triclinic AgMnPO₄ (P1̄) was studied in r²SCAN+U shifted to the HSE06 gap, where its refractive index at long wavelengths equals 1.81, its electronic permittivity equals 3.27, its refractive index at 589 nm equals 1.84, its birefringence at long wavelengths equals 0.016, its birefringence at 589 nm equals 0.018 and its Abbe number equals 43.

Within r²SCAN+U shifted to the HSE06 gap, orthorhombic FeSeO₄ (Pmn2₁) is found to have a refractive index at long wavelengths of 1.89, an electronic permittivity of 3.55, a refractive index at 589 nm of 1.93, a birefringence at long wavelengths of 0.088, a birefringence at 589 nm of 0.098 and a Abbe number of 29.

Within r²SCAN shifted to the HSE06 gap+SOC, orthorhombic CsTlPb₂Cl₆ (Amm2) is found to have a refractive index at long wavelengths of 2.01, an electronic permittivity of 4.05, a refractive index at 589 nm of 2.16, a birefringence at long wavelengths of 0.049, a birefringence at 589 nm of 0.085 and an onset of direct absorption at 1 per μm of 2.26 eV.

monoclinic Al₃CrO₆ (Pc) was studied in r²SCAN+U shifted to the HSE06 gap, where its refractive index at long wavelengths equals 1.84, its electronic permittivity equals 3.37, its refractive index at 589 nm equals 1.86, its birefringence at long wavelengths equals 0.020, its birefringence at 589 nm equals 0.024 and its Abbe number equals 54.

orthorhombic Ba₂CaPd₃O₆ (Fmmm) was studied in r²SCAN shifted to the HSE06 gap, where its refractive index at long wavelengths equals 2.23, its electronic permittivity equals 4.97, its refractive index at 589 nm equals 2.32, its birefringence at long wavelengths equals 0.067, its birefringence at 589 nm equals 0.080 and its Abbe number equals 17.

triclinic Pu₂BrCl₈ (P1̄) was studied in r²SCAN+rVV10 shifted to the HSE06 gap, where its refractive index at long wavelengths equals 2.27, its electronic permittivity equals 5.17, its refractive index at 589 nm equals 2.37, its birefringence at long wavelengths equals 0.714, its birefringence at 589 nm equals 0.887 and its onset of direct absorption at 1 per μm equals 1.64 eV.

Within r²SCAN shifted to the HSE06 gap, CaRu2O6 (Pnma) is found to have a refractive index at long wavelengths of 3.21, an electronic permittivity of 10.3, a refractive index at 589 nm of 4.08, a birefringence at long wavelengths of 0.376, a birefringence at 589 nm of 0.696 and an onset of direct absorption at 1 per μm of 1.48 eV.

Within r²SCAN shifted to the HSE06 gap, monoclinic LiCa₂SiN₃ (P2₁/c) is found to have a refractive index at long wavelengths of 2.13, an electronic permittivity of 4.55, a refractive index at 589 nm of 2.20, a birefringence at long wavelengths of 0.017, a birefringence at 589 nm of 0.021 and a Abbe number of 22.

triclinic C₈H₆ClI (P1) was studied in r²SCAN+rVV10 shifted to the HSE06 gap, where its refractive index at long wavelengths equals 1.93, its electronic permittivity equals 3.73, its refractive index at 589 nm equals 2.02, its birefringence at long wavelengths equals 0.305, its birefringence at 589 nm equals 0.387 and its Abbe number equals 13.

Within r²SCAN+U shifted to the HSE06 gap, MnInO3 (P63cm) is found to have a refractive index at long wavelengths of 2.15, an electronic permittivity of 4.63, a refractive index at 589 nm of 2.28, a birefringence at long wavelengths of 0.107, a birefringence at 589 nm of 0.064 and an onset of direct absorption at 1 per μm of 2.50 eV.

Within r²SCAN shifted to the HSE06 gap+SOC, CaBi2S2F4 (I4/mmm) is found to have a refractive index at long wavelengths of 2.98, an electronic permittivity of 8.90, a refractive index at 589 nm of 3.97, a birefringence at long wavelengths of 0.718, a birefringence at 589 nm of 1.794 and an onset of direct absorption at 1 per μm of 2.11 eV.

Within r²SCAN shifted to the HSE06 gap, BaCuZn2F8 (P-1) is found to have a refractive index at long wavelengths of 1.46, an electronic permittivity of 2.13, a refractive index at 589 nm of 1.47, a birefringence at long wavelengths of 0.047, a birefringence at 589 nm of 0.049 and a Abbe number of 89.

Within r²SCAN+rVV10 shifted to the HSE06 gap, orthorhombic Rb₂Ag₂HfTe₄ (C222) is found to have a refractive index at long wavelengths of 2.48, an electronic permittivity of 6.14, a refractive index at 589 nm of 2.75, a birefringence at long wavelengths of 0.026, a birefringence at 589 nm of 0.064 and an onset of direct absorption at 1 per μm of 2.62 eV.

Within r²SCAN+rVV10 shifted to the HSE06 gap, orthorhombic K₃LuAs₂ (Ibam) is found to have a refractive index at long wavelengths of 2.33, an electronic permittivity of 5.45, a refractive index at 589 nm of 2.71, a birefringence at long wavelengths of 0.128, a birefringence at 589 nm of 0.197 and an onset of direct absorption at 1 per μm of 2.35 eV.

rhombohedral MgGa₂Se₄ (R3̄m) was studied in r²SCAN+rVV10 shifted to the HSE06 gap, where its refractive index at long wavelengths equals 2.54, its electronic permittivity equals 6.44, its refractive index at 589 nm equals 2.73, its birefringence at long wavelengths equals 0.122, its birefringence at 589 nm equals 0.186 and its onset of direct absorption at 1 per μm equals 2.25 eV. Measurements on MgGa2Se4 (I-4) find a size of the birefringence of 0.048 (at 546 nm, polarizing microscope with Berek compensator).

Within r²SCAN shifted to the HSE06 gap, monoclinic ordered ZnGeAs₁.₅P₀.₅ (C2) is found to have a refractive index at long wavelengths of 3.38, an electronic permittivity of 11.4, a refractive index at 589 nm of 4.16, a birefringence at long wavelengths of 0.042, a birefringence at 589 nm of 0.131 and an onset of direct absorption at 1 per μm of 1.47 eV.

monoclinic K₂VBr₄Cl₂ (C2/m) was studied in r²SCAN+U+rVV10 shifted to the HSE06 gap, where its refractive index at long wavelengths equals 2.08, its electronic permittivity equals 4.33, its refractive index at 589 nm equals 2.53, its birefringence at long wavelengths equals 0.119, its birefringence at 589 nm equals 0.484 and its onset of direct absorption at 1 per μm equals 2.12 eV.

Within r²SCAN shifted to the HSE06 gap+SOC, trigonal LiBiCdF₆ (P3̄1c) is found to have a refractive index at long wavelengths of 1.65, an electronic permittivity of 2.74, a refractive index at 589 nm of 1.68, a birefringence at long wavelengths of 0.002, a birefringence at 589 nm of 0.002 and a Abbe number of 34.

Within r²SCAN+rVV10 shifted to the HSE06 gap, NaTaOCl4 (C2) is found to have a refractive index at long wavelengths of 1.95, an electronic permittivity of 3.79, a refractive index at 589 nm of 2.02, a birefringence at long wavelengths of 0.056, a birefringence at 589 nm of 0.065 and a Abbe number of 18.

orthorhombic SrMn₃(PO₄)₃ (Imma) was studied in r²SCAN+U shifted to the HSE06 gap, where its refractive index at long wavelengths equals 1.82, its electronic permittivity equals 3.32, its refractive index at 589 nm equals 2.25, its birefringence at long wavelengths equals 0.193, its birefringence at 589 nm equals 1.272 and its onset of direct absorption at 1 per μm equals 1.68 eV.

orthorhombic La₃TiO₄Cl₅ (Pnma) was studied in r²SCAN shifted to the HSE06 gap, where its refractive index at long wavelengths equals 1.98, its electronic permittivity equals 3.90, its refractive index at 589 nm equals 2.01, its birefringence at long wavelengths equals 0.052, its birefringence at 589 nm equals 0.058 and its Abbe number equals 36.

Within r²SCAN+rVV10 shifted to the HSE06 gap, C11H11N3O (P21) is found to have a refractive index at long wavelengths of 1.85, an electronic permittivity of 3.42, a refractive index at 589 nm of 1.94, a birefringence at long wavelengths of 0.579, a birefringence at 589 nm of 0.700 and a Abbe number of 11.

trigonal AlPaVO₆ (P312) was studied in r²SCAN shifted to the HSE06 gap, where its refractive index at long wavelengths equals 2.15, its electronic permittivity equals 4.60, its refractive index at 589 nm equals 2.22, its birefringence at long wavelengths equals 0.042, its birefringence at 589 nm equals 0.046 and its Abbe number equals 16.

ponomarevite (K₄Cu₄OCl₁₀) was studied in r²SCAN shifted to the HSE06 gap, where its refractive index at long wavelengths equals 1.73, its electronic permittivity equals 3.00, its refractive index at 589 nm equals 1.79, its birefringence at long wavelengths equals 0.017, its birefringence at 589 nm equals 0.026 and its Abbe number equals 13.

monoclinic NbVO₅ (P2₁/c) was studied in r²SCAN shifted to the HSE06 gap, where its refractive index at long wavelengths equals 2.12, its electronic permittivity equals 4.50, its refractive index at 589 nm equals 2.23, its birefringence at long wavelengths equals 0.018, its birefringence at 589 nm equals 0.016 and its Abbe number equals 14.

Within r²SCAN+rVV10 shifted to the HSE06 gap, monoclinic CsAgCaCl₄ (P2₁/m) is found to have a refractive index at long wavelengths of 1.72, an electronic permittivity of 2.95, a refractive index at 589 nm of 1.74, a birefringence at long wavelengths of 0.042, a birefringence at 589 nm of 0.045 and a Abbe number of 42.

Within r²SCAN+U shifted to the HSE06 gap, scheelite-type YCrO₄ is found to have a refractive index at long wavelengths of 2.20, an electronic permittivity of 4.84, a refractive index at 589 nm of 2.31, a birefringence at long wavelengths of 0.105, a birefringence at 589 nm of 0.128 and an onset of direct absorption at 1 per μm of 2.61 eV.

In3AlF6 (Fm-3m) was studied in r²SCAN shifted to the HSE06 gap, where its refractive index at long wavelengths equals 1.97, its electronic permittivity equals 3.89, its refractive index at 589 nm equals 2.09, its Abbe number equals 11, its onset of direct absorption at 1 per μm equals 3.32 eV and its calculated onset above band gap equals 0.31 eV.

rhombohedral LiBi₂InO₆ (R3) was studied in r²SCAN shifted to the HSE06 gap, where its refractive index at long wavelengths equals 2.40, its electronic permittivity equals 5.78, its refractive index at 589 nm equals 3.07, its birefringence at long wavelengths equals 0.048, its birefringence at 589 nm equals 0.000 and its onset of direct absorption at 1 per μm equals 2.21 eV.

Within r²SCAN+U shifted to the HSE06 gap, trigonal Sr₃NiOs₂O₉ (P3̄m1) is found to have a refractive index at long wavelengths of 2.47, an electronic permittivity of 6.10, a refractive index at 589 nm of 2.80, a birefringence at long wavelengths of 0.006, a birefringence at 589 nm of 0.050 and an onset of direct absorption at 1 per μm of 2.43 eV.

Within r²SCAN+rVV10 shifted to the HSE06 gap, cubic Sr₆Si₂NCl (Fm3̄m) is found to have a refractive index at long wavelengths of 3.84, an electronic permittivity of 14.7, a refractive index at 589 nm of 3.37, an onset of direct absorption at 1 per μm of 0.48 eV, a calculated onset above band gap of 0.01 eV and an onset of direct absorption at 10 per μm of 1.00 eV.

Within r²SCAN+U shifted to the HSE06 gap, monoclinic KCo(SeO₄)₂ (C2/m) is found to have a refractive index at long wavelengths of 1.83, an electronic permittivity of 3.36, a birefringence at long wavelengths of 0.027, a birefringence at 589 nm of 0.035, a Abbe number of 9.4 and an onset of direct absorption at 1 per μm of 3.00 eV.